Calculated properties

Calculations on C1 Hf3 N3 Zr1 (Pmm2, #25) (-1% equibiaxial strain in (001)) with PBEsol yield a theoretical band gap Eg of 0.0 eV.
Calculations on Fe1 Ge1 Hf1 (P-62m, #189) with r2SCAN yield a magnetic moment per atom of 0.7 μB/atom.
Calculations on In1 P1 (ε_[110] = -1.5%, uniaxial) with PBE yield an energy relative to the unstrained structure of 1.599 meV/atom and an axial stress under uniaxial loading (tensile positive) of -1.290 GPa.
With LAK, we obtain for Ag1 Cu1 Pt1 Sn1 (F-43m, #216) a theoretical band gap Eg of 0.0 eV.
Calculations on Ag1 Au1 In1 Pd3 (P3m1, #156) with PBEsol yield an E_f of -0.3 eV per atom.
Calculations on Mg1 O1 with LDA yield an E_f of -3.1 eV per atom. When Mg1 O1 (Fm-3m) is measured, the formation enthalpy is -601.7 kJ/mol, or -3.1181 eV/atom (periclase, 298 K, coarse crystals).
Calculations on Cl3 Cu1 K1 (Pm-3m, #221) (same cell size and shape as KCdCl3) with revPBE+D3(BJ) yield an electronic DOS in a window of about ±0.2 eV centered on the Fermi energy of 0.467 states/eV per atom and a maximum site-projected spin moment of 0.000 Bohr magnetons.
With PBE+U, we obtain for Ba2 Ir1 O6 V1 (Fm-3m, #225) a theoretical gap between occupied and unoccupied bands at the sampled k-points (may overestimate the band gap, reported as 0 below 0.1 eV) of 0.41 eV.
Calculations on Cs2Pb2Cl3Br3 (Pmmm) (+0.8% uniaxial strain along [010]) with HSE06@PBE yield a theoretical band gap Eg of 2.1 eV. In the lab, unstrained CsPbBr1.5Cl1.5 (alloy, Pnma) shows a band gap of 2.6 eV (diffuse reflectance).
Calculations on Ca3 Ge1 N1 (Pm-3m, #221) with PBE yield an E_f of -0.7 eV per atom.
Calculations on Bi2 Zn3 (Pn-3m, #224) with SevenNet-0 (machine-learned potential) yield an E_f of 0.2 eV per atom.
With PBEsol, we obtain for Al1 Cu1 (P4/mmm, #123) an a of 2.793 Å, a lattice parameter c of 3.353 Å, a crystal density of 5.748 g/cm³, an average nearest-neighbor distance ⟨dNN⟩ of 2.590 Å, a minimum first-shell coordination distance d_min of Al of 2.590 Å and a maximum first-shell bond length around aluminum of 2.793 Å. In experiments on Al1 Cu1 (body-centered orthorhombic), the density is 5.13 g/cm³.
Calculations on Ga1 O3 Y1 (P63cm, #185) (same cell size and shape as ScGaO3) with r2SCAN yield an average nearest-neighbor distance ⟨dNN⟩ of 1.928 Å and an avg. NN distance at the Y site (7 neighbors) of 2.225 Å.
Calculations on O2 Te1 W1 (P4/mmm, #123) with PW91 (remark: doubtful: it includes the strain energy of another functional's geometry) yield an E_f of -1.4 eV per atom.
With CHGNet 0.3.0+D3(BJ) (machine-learned potential), we obtain for La1 O12 Sb5 (R-3m, #166) (+1.2% equibiaxial strain in (0001)) a mean atomic volume of 14 Å^3/atom. Experiment gives unstrained La1 O12 Sb5 (R-3m) a volume of 13.96 Å³/atom (293 K, diffraction).
Calculations on ordered Sn0.5Si0.5O2 (C2221, #20) (ε_[100] = +1.6%, uniaxial) with SevenNet-l3i5 (machine-learned potential) yield a mean atomic volume of 18 Å^3/atom.